DFT results

r2SCAN meta-GGA predicts that the (221) facet of Tb3AlC (Pm-3m) has a surface formation energy of 1.4 J/m2.
HSE06 hybrid DFT gives CsGdMgS3 (Cmcm) a calculated minimum direct energy gap of 3.92 eV and a calculated E_gap with SO coupling of 3.75 eV.
r2SCAN meta-GGA predicts that RhCu4 (R-3m) has a modulus of rigidity (G) of 71 GPa and an E of 189 GPa.
r2SCAN meta-GGA predicts that Gd8Lu7VO24 (P-1) has a cell volume per atom of 13 Å³ per atom.
HSE06 hybrid DFT predicts that BiMg2O4 (Pmna) has a calculated minimum direct energy gap of 2.15 eV.
HSE06+D3 predicts that AgCdInS3 (Cc) has a formation energy from the elements of -0.6 eV atom⁻¹.
r2SCAN+rVV10 gives cubic Y2O3 (Ia-3) a degree of elongation of the equilibrium particle shape of 1, a flatness of the minimum-surface-energy crystal shape of 1, a weighted surface energy of the Wulff shape of 1.23 J/m2 and an E_f of a 5 nm nanoparticle of -3.760 eV atom⁻¹. In experiments on it, the mean surface energy is 1.66 J/m² (cubic, surface enthalpy).
r2SCAN+rVV10 gives the (10-1) facet of Bi3TeS6 (P21/m) a surface formation energy of 0.3 J/m2.
r2SCAN+U+rVV10 gives beta-BiFeO3 (Pnma) a bulk modulus of 186 GPa. Experiment gives BiFeO3 (R3c) a bulk modulus of 100 GPa (powder, synchrotron XRD in a diamond anvil cell at room temperature).
r2SCAN meta-GGA predicts that ZrMn6Ge6 (P6/mmm) has a lowest energy change on exchanging the positions of two dissimilar atoms of 2.47 eV.
B3LYP predicts that Ca7PbZn24O32 (P1) (NM calculation) has a calculated bandgap of 2.2 eV.
r2SCAN+rVV10 predicts that Cs3(SeH)Se (P21/c) has a cell volume per atom of 39 Å³ per atom.